| Compound | Space group | Case | Functional | Remark | Cell volume per atom [Å^3/atom] | experiment |
|---|---|---|---|---|---|---|
| ScTi3C4 | Cmmm, orthorhombic | - | GFN1-xTB (tight binding) | - | 10.0 | - |
| NbTaZr2Si4 | Pmmm | - | PBEsol | - | 16.5 | - |
| moissanite-6H (SiC) | - | - | PET-OMat-S (machine-learned potential) | - | 10.5 | volume 10.36 Å³/atom (6-layer polytype, diffraction) |
| RhCo | P-6m2 | - | PBEsol | - | 12.3 | - |
| ordered Ge0.25Si0.75O2 | C2/m, monoclinic | - | PBEsol | - | 8.2 | - |
| ordered In0.75Ga0.25N | P3m1, trigonal | - | PBEsol | - | 14.5 | - |
| LaCo3B4O12 | R32, rhombohedral | - | PBEsol | - | 9.2 | - |
| MgO | P42/mnm, tetragonal | +1% [001] uniaxial strain | PBE | - | 12.8 | unstrained MgO (Fm-3m): volume 9.33 Å³/atom (diffraction) |
| ZnO | P4/nmm | - | vdW-DF2 | - | 14.6 | ZnO (P63mc): volume 11.90 Å³/atom (298 K, diffraction) |
| TiNbSi4 | F222, orthorhombic | (001) in-plane biaxial strain of -1.5% | PBEsol | - | 13.7 | - |
| Ba2TiSnO6 | Pmm2, orthorhombic | (010) in-plane biaxial strain of +0.5% | PET-OMat-S (machine-learned potential) | - | 14.2 | - |
| SrPbTi2O6 | Imm2 | +3% uniaxial strain along [001] | MACE-MPA-0 (machine-learned potential) | - | 13.0 | - |
| fluorite-type NiSi2 | - | - | GFN1-xTB (tight binding) | - | 15.0 | volume 13.17 Å³/atom (diffraction) |
| SnPbSTe | Pmn21, orthorhombic | (010) in-plane biaxial strain of -2% | rev-vdW-DF2 | - | 28.5 | - |
| Al2NP | P3m1, trigonal | -1.2% [1-100] uniaxial strain | PBE | - | 15.2 | - |
| δ-MoN | P63mc, hexagonal | - | PBE | - | 10.1 | volume 10.01 Å³/atom (diffraction) |
| ordered WSe1.25Te0.75 | P3m1, trigonal | (0001) in-plane biaxial strain of -1.2% | PET-OMAD-S+D3(BJ) (machine-learned potential) | - | 19.9 | - |
| ordered AlP0.5As0.5 | Cm, monoclinic | at p = 1.5 GPa | PBEsol | - | 21.3 | - |
| Hf2S | P63/mmc, hexagonal | - | PET-OMat-S (machine-learned potential) | - | 19.5 | - |
| BaFe2HfO6 | R3, rhombohedral | - | PET-OMat-S+D3(BJ) (machine-learned potential) | - | 12.6 | - |
| RbCl | Pm-3m | -1% biaxial strain in the (110) plane | PET-OMat-S (machine-learned potential) | - | 31.7 | unstrained RbCl (Fm-3m): volume 35.63 Å³/atom (diffraction) |
| ordered Hg0.5Zn0.5Te | P3m1, trigonal | - | SevenNet-l3i5 (machine-learned potential) | - | 33.2 | - |
| WMoB4 | P-3m1 | -1.2% biaxial strain in the (0001) plane | PBEsol | - | 8.9 | - |
| GaInAsN | R3m, rhombohedral | - | PBE | - | 19.8 | - |
| Cu2InAlO4 | C2/m, monoclinic | - | SevenNet-0+D3(BJ) (machine-learned potential) | - | 12.0 | - |
| Sr2HfZrO6 | Pmm2, orthorhombic | at p = 12 GPa | PET-OMat-S (machine-learned potential) | - | 13.4 | - |
| SrAl2ZrO6 | P4/mmm, tetragonal | at p = 6 GPa | MACE-MPA-0 (machine-learned potential) | - | 10.0 | - |
| Si5CGe4 | Imm2, orthorhombic | (001) in-plane biaxial strain of +1% | PBEsol | - | 18.7 | - |
| BaHfN2 | R3m, rhombohedral | (0001) in-plane biaxial strain of -2.4% | PBEsol | - | 18.7 | - |
| Zn4InScO7 | P63/mmc, hexagonal | (0001) in-plane biaxial strain of +1% | CHGNet 0.3.0 (machine-learned potential) | - | 12.9 | - |
| VPF | Cmmm, orthorhombic | - | PBEsol | not the ground state | 14.2 | - |
| La2FeAlO6 | Fm-3m, cubic | at p = 6 GPa | SevenNet-l3i5 (machine-learned potential) | - | 11.2 | - |